Simulation summary

In experiments on WO3 (α), the formation enthalpy is -848 kJ/mol (298 K). r²SCAN+D4 predicts that monoclinic WO₃ (space group P2₁/c, monoclinic) has a heat of formation of -2.34 eV atom⁻¹. r²SCAN gives tetragonal Ba₂CuWO₆ (space group I4/mmm, tetragonal) a heat of formation of -2.50 eV atom⁻¹. When SrSi2 (I41/amd) is measured, the formation enthalpy is -0.4177 eV/atom (298 K, Knudsen effusion mass spectrometry and weight loss). r²SCAN gives hexagonal SrSi₂ (space group P6₃/mmc, hexagonal) a heat of formation of -0.38 eV atom⁻¹. r²SCAN gives monoclinic Cs₃AgO₂ (space group C2/c, monoclinic) a heat of formation of -1.02 eV atom⁻¹. r²SCAN+rVV10 gives triclinic CuRe₂O₈ (space group P1̄, triclinic) a heat of formation of -1.54 eV atom⁻¹. r²SCAN predicts that hexagonal GdRh₄B (space group P6/mmm, hexagonal) has a heat of formation of -0.55 eV atom⁻¹. r²SCANh predicts that defect chalcopyrite CdGa₂Te₄ has a heat of formation of -0.51 eV atom⁻¹. r²SCAN+U gives trigonal YFeIrO₆ (space group P312, trigonal) a heat of formation of -1.94 eV atom⁻¹. GGA-PBE predicts that LiCr(CN2)2 (space group C2/c) has a heat of formation of -0.27 eV atom⁻¹. r²SCAN predicts that Na2SiSe3 (space group Ama2) has a heat of formation of -0.88 eV atom⁻¹. r²SCAN+U predicts that triclinic Na₃Fe₂O₅ (space group P1, triclinic) has a heat of formation of -1.67 eV atom⁻¹. r²SCAN predicts that TbPd3Au4 (space group P4222) has a heat of formation of -0.46 eV atom⁻¹. r²SCAN+U predicts that monoclinic Ac₂CoMnO₆ (space group C2/m, monoclinic) has a heat of formation of -2.85 eV atom⁻¹. r²SCAN gives rhombohedral AgBe₃AlO₅ (space group R3m, rhombohedral) a heat of formation of -2.64 eV atom⁻¹. GGA-PBE predicts that cubic Cs₃AlF₆ (space group Fm3̄m, cubic) has a heat of formation of -3.12 eV atom⁻¹. r²SCAN gives tetragonal LiYbO₂ (space group I4₁/amd, tetragonal) a heat of formation of -2.91 eV atom⁻¹. GGA-PBE gives cubic Sc₃SiC (space group Pm3̄m, cubic) a heat of formation of -0.70 eV atom⁻¹. r²SCAN predicts that tetragonal RbNaSiF₆ (space group P4₂/mmc, tetragonal) has a heat of formation of -3.34 eV atom⁻¹. r²SCAN+U gives rhombohedral LiUOsO₆ (space group R3, rhombohedral) a heat of formation of -2.24 eV atom⁻¹. GGA-PBE predicts that cubic CaY₂Se₄ (space group Fd3̄m, cubic) has a heat of formation of -1.90 eV atom⁻¹. r²SCAN+rVV10 predicts that tetragonal NaSiB₅ (space group P4mm, tetragonal) has a heat of formation of -0.04 eV atom⁻¹. r²SCAN gives monoclinic NiCo(SeO₃)₂ (space group P2₁/c, monoclinic) a heat of formation of -0.97 eV atom⁻¹. r²SCAN predicts that rhombohedral YFeCoH₆ (space group R3m, rhombohedral) has a heat of formation of -0.25 eV atom⁻¹. r²SCAN predicts that tetragonal KMoOF₂ (space group P4/mmm, tetragonal) has a heat of formation of -2.32 eV atom⁻¹.